Computed values

Q: What does GFN1-xTB (tight binding) give for Ga7As6Sb in I-4m2 (biaxial ε∥ = -1.6%, (001) plane)?
A: The volume per atom is 24.4 Å^3/atom.

Q: What does DFT (LDA) give for antifluorite Mg2Sn in Fm-3m (at 0.5 GPa)?
A: The volume per atom is 24.4 Å^3/atom.
Experimentally, Mg2Sn (Fm-3m) at ambient pressure has a volume of 25.73 Å³/atom (diffraction).

Q: What does PET-OMAD-S (machine-learned potential) give for defect chalcopyrite ZnGa2Se4?
A: The volume per atom is 23.5 Å^3/atom.

Task: estimate the DFT-PBE result for zincblende ZnTe.
Answer: volume per atom 29.6 Å^3/atom
Experimentally, it has a volume of 28.08 Å³/atom (diffraction).

Task: estimate the DFT (r2SCAN) result for In3GaSe4 in Cmmm.
Answer: volume per atom 24.4 Å^3/atom

Task: estimate the MACE-MPA-0 (machine-learned potential) result for pyrochlore La2Ti2O7.
Answer: volume per atom 13.1 Å^3/atom
When La2Ti2O7 (P21) is measured, the volume is 12.65 Å³/atom (diffraction).

Task: estimate the bond-order (force field) result for Cd2SeTe in R3m.
Answer: volume per atom 30.7 Å^3/atom

Q: What does DFT (r2SCAN) give for Zr2InC MAX phase?
A: The volume per atom is 18.4 Å^3/atom.

Task: estimate the PET-OMat-S (machine-learned potential) result for GePbC in P3m1.
Answer: volume per atom 20.5 Å^3/atom

Task: estimate the DFT-PBE result for InAlGa2As4 in Cm.
Answer: volume per atom 25.1 Å^3/atom

Task: estimate the PET-OMat-S (machine-learned potential) result for Ba2ScTaO6 in P4/mmm.
Answer: volume per atom 14.4 Å^3/atom

Q: What does PBE+D3(BJ) give for LuGa2AlO6 in Cm (+1.5% biaxial strain in the (001) plane)?
A: The volume per atom is 12.0 Å^3/atom.

Q: What does MACE-MPA-0 (machine-learned potential) give for HfTa4C5 in Immm (-1% uniaxial strain along [001])?
A: The volume per atom is 11.3 Å^3/atom.

Task: estimate the MACE-MPA-0 (machine-learned potential) result for HfGeO4 in P-4m2.
Answer: volume per atom 10.8 Å^3/atom
As measured, HfGeO4 (I41/a) has a volume of 10.34 Å³/atom (diffraction).

Task: estimate the DFT-PBE result for Sc4HgPb in P-6m2.
Answer: volume per atom 23.3 Å^3/atom

Task: estimate the DFT-PBEsol result for Ta2AlN3 in P-6.
Answer: volume per atom 10.7 Å^3/atom